Simulation summary

crystal  space group  method  V/N [Å^3/atom]  lab value
Sr2SBr2  P-3m1  r2SCAN+rVV10  32  -
K₃PrDy₂O₆  C2/m, monoclinic  r²SCAN  17  -
Pa₂NHTe₂  Ibam, orthorhombic  r²SCAN  21  -
ScMg2Ag6  C2/c  r²SCAN  18  -
Sr₂RhPdZn  Imm2, orthorhombic  r²SCAN  23  -
SrLaMgTaO₆  F4̄3m, cubic  r²SCAN  13  -
V4ZnAlN2  P-6m2  r²SCAN  12  -
C22H10Br2F4  P-1  r2SCAN+rVV10  11  volume 11.58 Å³/atom (150 K, diffraction)
LaMn₂Al₃  P6/mmm, hexagonal  r²SCAN  19  -
BiBO3  R3m  r²SCAN  12  BiBO3 (P21/c): volume 13.07 Å³/atom (diffraction)
Zn₃InGa₂  C2/m, monoclinic  r²SCAN  18  -
K₃Tb₂DySe₆  C2/m, monoclinic  r2SCAN+rVV10  29  -
Ag₈Sb₅As₃S₁₆  P1, triclinic  r²SCAN  22  -
Ba₄CoTa₁₀O₃₀  Imm2, orthorhombic  r2SCAN+U  13  -
C₁₄H₉Cl₂N₃O₃S  P1̄, triclinic  r2SCAN+rVV10  11  -
NaCuCl₂  Pnma, orthorhombic  r²SCAN  23  -
CeU2Se6  C2/m  r2SCAN+rVV10  31  -
Ti₆PdIn  Pm3̄, cubic  r²SCAN  17  -
SrFeGe2  P21/m  r²SCAN  21  -
Nb4VRu  P4/mmm  r²SCAN  16  -
ZrNi₃Si₂  C2/m, monoclinic  r²SCAN  13  -
LiSnSbCl₆  P312, trigonal  r2SCAN+rVV10  26  -
TlInUCl₆  P3̄1c, trigonal  r2SCAN+U  35  -
Na₄U₃RuN₈  R3̄m, rhombohedral  r²SCAN  14  -